r²SCAN predicts that MgCd$_{5}$S$_{3}$Se$_{3}$ [P3m1] (remark: doubtful: it includes the strain energy of another functional's geometry) has an E$_{form}$ of -0.89 eV atom⁻¹. GGA-PBE gives SrIn$_{2}$SbP [P6$_{3}$mc] an E$_{form}$ of -0.51 eV atom⁻¹. r2SCAN+D3(BJ) gives NbSnS4 [P-6m2] an E$_{form}$ of -0.75 eV atom⁻¹. PBE+U predicts that RbFeInF$_{6}$ [Imma] has an E$_{form}$ of -2.83 eV atom⁻¹. RPBE gives MnFeNiAl [F$\bar{4}$3m] (remark: doubtful: it includes the strain energy of another functional's geometry) an E$_{form}$ of -0.24 eV atom⁻¹. GGA-PBE predicts that WVSi$_{2}$ [Pmm2] has an E$_{form}$ of -0.18 eV atom⁻¹. GGA-PBE gives ordered Ga$_{0.25}$Al$_{0.75}$N [Pm] (remark: doubtful: it includes the strain energy of another functional's geometry) an E$_{form}$ of -1.15 eV atom⁻¹. PW91 gives Cs2TlBiF6 [Fm-3m] (remark: doubtful: it includes the strain energy of another functional's geometry) an E$_{form}$ of -2.59 eV atom⁻¹. WC gives InGa$_{2}$NAs$_{2}$ [P3m1] (remark: doubtful: it includes the strain energy of another functional's geometry) an E$_{form}$ of -0.05 eV atom⁻¹. GGA-PBEsol predicts that NbTiGe$_{2}$ [Pmmm] has an E$_{form}$ of -0.43 eV atom⁻¹. LDA predicts that MoSn$_{2}$Se$_{6}$ [C2/m] (remark: doubtful: it includes the strain energy of another functional's geometry) has an E$_{form}$ of -0.30 eV atom⁻¹. GGA-PBE gives HfWSi [Ima2] an E$_{form}$ of -0.42 eV atom⁻¹. GGA-PBEsol gives Au$_{4}$OS [P$\bar{4}$3m] (remark: doubtful) an E$_{form}$ of 0.03 eV atom⁻¹. GGA-PBE predicts that Ga$_{3}$SbPAs [P3m1] has an E$_{form}$ of -0.25 eV atom⁻¹. PET-OMat-S (machine-learned potential) gives BaSrIn$_{4}$Bi$_{4}$ [P$\bar{3}$m1] an E$_{form}$ of -0.34 eV atom⁻¹. BLYP predicts that BaSrBiCl [P4/mmm] has an E$_{form}$ of -1.57 eV atom⁻¹. optB88-vdW predicts that VWMo$_{2}$S$_{8}$ [P$\bar{6}$m2] (remark: doubtful: it includes the strain energy of another functional's geometry) has an E$_{form}$ of -1.11 eV atom⁻¹. GGA-PBE gives Mn$_{2}$P [P$\bar{6}$2m] an E$_{form}$ of -0.54 eV atom⁻¹. GGA-PBE predicts that GaAl2BN4 [Cm] has an E$_{form}$ of -0.89 eV atom⁻¹. PET-OMAD-S (machine-learned potential) gives ZrTa$_{2}$TiSi$_{4}$ [Pmm2] (remark: doubtful: it relaxed to a cell whose proportions differ from the given one's by over 8%) an E$_{form}$ of -0.46 eV atom⁻¹. GGA-PBE gives BaSrRuTiO$_{6}$ [P4/nmm] an E$_{form}$ of -2.44 eV atom⁻¹. r²SCAN gives Ge$_{2}$Sb$_{2}$Se$_{5}$ [Cm] an E$_{form}$ of -0.19 eV atom⁻¹. PBE+D3(BJ) gives CuCl [P4$_{2}$/ncm] an E$_{form}$ of -0.39 eV atom⁻¹. As measured, CuCl (zincblende, F-43m) has a formation enthalpy of -134.7 kJ/mol, or -0.698 eV/atom (298 K). r²SCAN gives paraelectric LiNbO$_{3}$ an E$_{form}$ of -2.83 eV atom⁻¹. In the lab, LiNbO3 (rhombohedral, R3c) shows a formation enthalpy of -1342 kJ/mol, or -2.782 eV/atom (powder, 298 K, oxide melt solution calorimetry with thermochemical cycle).